Simulation summary

Hf2O3 (space group #115) was studied in DFT (r2SCAN), where its total magnetic moment per atom equals 0.00 μB/atom.

IrSb2O5 (space group #15) was studied in r2SCAN+rVV10, where its density equals 8.82 g/cc, its energy above the convex hull of competing phases equals 154 meV per atom, its E_coh per atom equals 4.64 eV/atom and its DOS(EF) equals 0.12 per eV per atom.

The (101) surface of TiMo2Mn2Ru4Zn2Sb (space group I4/mmm) was studied in DFT (r2SCAN), where its surface energy σ equals 2.07 J/m^2.

Within DFT (r2SCAN), Mn3CuGa2 (space group #164) is found to have a density of 7.29 g/cc, an energy above the convex hull of competing phases of 56 meV per atom, an E_coh per atom of 3.35 eV/atom and a DOS(EF) of 0.29 per eV per atom.

Within DFT (r2SCAN), NbV2Ga (space group #225) is found to have a shear modulus μ of 77 GPa and a Young's modulus of 196 GPa.

Within r2SCAN+rVV10, CaLuAgTe3 (space group #62) is found to have a ΔEf of -1.30 eV/atom.

Within DFT (r2SCAN), the (114) surface of BaPb2MgCd4O8 (space group I4/mmm) is found to have a surface energy σ of 0.37 J/m^2.

Within DFT (r2SCAN), Ti2ReIr (space group #225) is found to have a volume of 14.8 Å3/atom.

Experiment gives TeO2 (P212121) a volume of 15.23 Å³/atom (diffraction). Within r2SCAN+rVV10, TeO2 (space group #19) is found to have a volume of 14.5 Å3/atom.

Within r2SCAN+U, CuMnTeO4F2 (space group #33) is found to have a site magnetic moment (max.) of 4.15 Bohr magnetons, a magnetisation μ0M of 0.43 T and an E(lowest non-FM order) − E(FM) of -46 meV per magnetic atom.

CuNiF7 (space group P-1) (compare: mixture) was studied in RPBE against the same mixture relaxed again, where its ΔE_RPBE vs. competing-phase mixture equals -18 meV per atom.

Within r2SCAN+rVV10, Co2NbTe6 (space group #12) is found to have a density of 7.52 g/cc, an energy above the convex hull of competing phases of 18 meV per atom, an E_coh per atom of 3.82 eV/atom and a DOS(EF) of 0.42 per eV per atom.

Within r2SCAN+rVV10, Ni11IrTa6Te12 (space group #8) is found to have a compression modulus of 54 GPa.

Li5GaS4 (space group P3121) was studied in r2SCANh, where its ΔEf equals -1.39 eV/atom.

NbMn2 (space group P63/mmc) (j: 0.9, double counting: fixed, bands: r2scan, kelvin: 600) was studied in r2SCAN+DMFT at 600 K with J = 0.9 eV and a fixed double counting, where its magnetic-ion contribution to the states at the poorer edge of the DMFT gap (0 if there is no gap or a wide band sets it) equals 0.00 %.

WSi3 (space group #70) was studied in DFT (r2SCAN), where its density equals 7.58 g/cc, its energy above the convex hull of competing phases equals 88 meV per atom and its E_coh per atom equals 5.64 eV/atom.

Within r2SCAN+rVV10, Cu3SnO5 (space group #1) is found to have a site magnetic moment (max.) of 0.60 Bohr magnetons, a magnetisation μ0M of 0.00 T and an E(lowest non-FM order) − E(FM) of -61 meV per magnetic atom.

BiPa2S6 (space group P-62m) (no spin) was studied in r2SCAN+rVV10, where its volume equals 20.5 Å3/atom.

Within DFT (r2SCAN), NiCu3Au4 (space group #123) is found to have a volume of 14.4 Å3/atom.

ilmenite-type MgSnO3 (space group #148) was studied in hybrid DFT (HSE06), where its total magnetic moment per atom equals 0.00 μB/atom.

Cu3InO6 (space group Cmmm) was studied in r2SCAN+U, where its compression modulus equals 187 GPa.

Ac2CoN2 (space group I4/mmm) was studied in DFT (r2SCAN), where its ΔEf equals -0.99 eV/atom.

LaSi3As5 (space group #62) was studied in r2SCAN+rVV10, where its ΔEf equals -0.45 eV/atom.

Ni2Cr2Se5 (space group #12) was studied in r2SCAN+rVV10, where its site magnetic moment (max.) equals 2.87 Bohr magnetons.

Ba2BiFeO6 (space group Fm-3m) was studied in r2SCAN+U, where its site magnetic moment (max.) equals 3.93 Bohr magnetons, its magnetisation μ0M equals 0.00 T and its E(lowest non-FM order) − E(FM) equals -126.8 meV per magnetic atom.

Within DFT (r2SCAN), Sc6Ni8Pt8Si7 (space group #225) (remark: the magnetic order is undecided) is found to have a site magnetic moment (max.) of 0.05 Bohr magnetons, a magnetisation μ0M of 0.03 T and an absolute spin polarisation at the Fermi level of 1 %.

GeW2S6 (space group #5) was studied in r2SCAN+rVV10, where its density equals 5.78 g/cc, its energy above the convex hull of competing phases equals 7 meV per atom and its E_coh per atom equals 5.11 eV/atom.

Within hybrid DFT (HSE06), KGa2Te6Cl9 (space group #1) is found to have a computed minimum direct band gap of 2.38 eV and a bandgap calculated with spin–orbit coupling (SOC) of 2.19 eV.

Measurements on Cr3Te4 (C2/m) find a saturation moment per atom of 0.986 μB (monoclinic). Cr3Te4 (space group #12) was studied in DFT (r2SCAN), where its total magnetic moment per atom equals 1.43 μB/atom.

LaFe2Si2 (space group #139) was studied in DFT (r2SCAN), where its ΔEf equals -0.48 eV/atom.

The (1 1 2) surface of LiMgCo2Mn4S8 (space group #111) was studied in DFT (r2SCAN), where its surface energy σ equals 0.69 J/m^2.

CuScO3 (space group R3c) was studied in DFT (r2SCAN), where its site magnetic moment (max.) equals 0.85 Bohr magnetons, its magnetisation μ0M equals 0.00 T and its E(lowest non-FM order) − E(FM) equals -187 meV per magnetic atom.